{"formula": "intermetallic Nb3MoRu4", "sg": "Pmmm", "case": "at a pressure of 5 GPa", "xc": "DFT-PBEsol", "volume [Å³/atom]": 14.9}
{"formula": "LiIO3", "sg": "P63", "case": "+2% uniaxial strain along [0001]", "xc": "DFT-r2SCAN", "theoretical direct band gap [eV]": 3.960}
{"formula": "Na3LiS4", "sg": "P-3m1", "xc": "DFT (LDA)", "effective mass of electrons [m0]": 0.63}
{"formula": "ruthenium cobalt silicide RuCoSi4", "sg": "R-3m", "xc": "DFT-PBE", "density of states within about 0.2 eV of the Fermi energy [states/eV per atom]": 0.355}
{"formula": "Sc2Ca2CAs2", "sg": "P-6m2", "xc": "DFT-PBEsol", "lattice parameter a [Å]": 3.962, "c-axis lattice parameter [Å]": 11.67, "theoretical density [g/cm3]": 3.473, "mean nearest-neighbor separation [Å]": 2.571, "smallest first-neighbour distance of carbon [Å]": 2.288, "maximum first-shell bond length around carbon [Å]": 2.529}
{"formula": "hexagonal CrSi2", "case": "+2.4% [0001] uniaxial strain, lateral dimensions fixed", "xc": "PET-OMat-S+D3(BJ) (machine-learned potential)", "remark": "without LO-TO splitting", "highest optical phonon frequency at Γ [cm-1]": 464, "experiment": "CrSi2 (P6222): highest zone-centre phonon 456 cm⁻¹ (the highest Raman-active mode, at 295 K, by Raman spectroscopy, on a single crystal)"}
{"formula": "tantalum niobium oxide TaNbO5", "sg": "I4mm", "case": "at a pressure of 4 GPa", "xc": "DFT-PBEsol", "remark": "doubtful", "harmonic mean of the directional hole effective masses [m0]": 1.457}
{"formula": "Co10BGe6", "sg": "P-31m", "xc": "DFT-PBE", "ΔE_f [eV atom⁻¹]": -0.13}